* Li₂PbF₆ in P4₂/mnm: HSEsol volume 11.6 Å³/atom
* K₂NaRhF₆ in Fm3̄m: r2SCAN density 3.66 g/cm³, energy above competing phases -43 meV/atom, cohesive energy 4.00 eV/atom [expt.: density 3.57 g/cm³ (elpasolite, powder)]
* infinite-layer SrCuO₂: HSE06+D3 computed band gap 2.19 eV [expt.: SrCuO2 (Cmcm): optical gap 1.42 eV (roughly, for light polarised along the Cu–O chains, at 300 K, by optical absorption and photoreflectance, on a single crystal)]
* CsKTa₂Si₄O₁₄ in Amm2: r2SCAN formation energy -2.98 eV/atom
* Ag₂WS₄ in P4̄2c: r2SCAN magnetic moment 0.00 μB/atom
* SbTeI in C2/m: PBE volume 39.8 Å³/atom [expt.: volume 34.63 Å³/atom (diffraction)]
* BaZn(SeO₃)₂ in P2₁2₁2₁: r2SCANh volume 16.2 Å³/atom
* LuSc₂Pt₄In in P4/mmm: r2SCAN formation energy -1.18 eV/atom
* LiCdFeF₆ in P3̄1c: r2SCAN+U magnetic moment 0.00 μB/atom
* CsPO₃ in Pbcm: r2SCAN+rVV10 computed band gap 5.49 eV
* Pb₂CdF₆ in P6̄2m: HSE06 computed least direct gap 4.25 eV
* BiTh₂ON in P4₂/mmc: r2SCANh magnetic moment 0.00 μB/atom
* NaSiH₃ in R3m: PBE computed band gap 2.44 eV
* α-CrPO₄: r2SCAN+U+rVV10 largest atomic moment 2.44 μB, magnetisation 0.00 T, lead of parallel spins over the best other order -8 meV per magnetic atom [expt.: CrPO4 (β, CrVO4 type, Cmcm): ordered moment 2.5 μB (for Cr, neutron diffraction)]
* Ba₂GeTe₄ in I4̄2m: r2SCAN+rVV10 volume 38.2 Å³/atom
* U5N4F in I4/m, no spin: r2SCAN formation energy -1.35 eV/atom
* Li₃BN₂ in C2/c: r2SCAN formation energy -0.94 eV/atom [expt.: Li3BN2 (P42/mnm): formation enthalpy -534.5 kJ/mol (high-temperature oxide melt drop solution calorimetry)]
* Rb₃Mg₂Cl₂F₉ in I4/mmm: r2SCAN+rVV10 computed band gap 3.68 eV
* LuAgS₂ in I4₁md: HSE06 computed band gap 1.91 eV
* Ni₃Zn in Pm3̄m: r2SCAN volume 11.0 Å³/atom
* Ba₂Mo₅O₈N in P4/mmm: r2SCAN volume 12.7 Å³/atom
* Fe₃V₂O₈ in P1̄: r2SCAN+U (remark: the magnetic order is undecided) magnetic moment 0.15 μB/atom
* Li₂PdGeO₄ in P4/nmm, no spin: r2SCAN shear modulus 39 GPa, Young's modulus 101 GPa
* NaOCN in Pnma: PBE formation energy -0.93 eV/atom
* KScP₂O₇ in P312: DD-r2SCANH excess of the least direct gap over the band gap by DD-r2SCANH 0.09 eV
* Zr₂Cu₈Be₉ in R3̄m: r2SCAN magnetic moment 0.00 μB/atom
* Ca₄PbO₅ in C2/m: r2SCAN+rVV10 magnetic moment 0.00 μB/atom
* PaCo₂Si₂ in I4/mmm: r2SCAN density 9.15 g/cm³, energy above competing phases -94 meV/atom, cohesive energy 5.75 eV/atom, states at Fermi level 0.49 per eV per atom
* Fe₅RhSi₂ in P4̄m2: r2SCAN density 7.84 g/cm³, cohesive energy 5.08 eV/atom, states at Fermi level 0.59 per eV per atom
* TlHg₂Br₅ in P2₁/m: r2SCAN+rVV10 shear modulus 4 GPa, Young's modulus 11 GPa
* LiI in F4̄3m: HSE06 magnetic moment 0.00 μB/atom
* Hg₂CdI₆ in I4̄2m: r2SCAN density 4.16 g/cm³, energy above competing phases 20 meV/atom, cohesive energy 1.52 eV/atom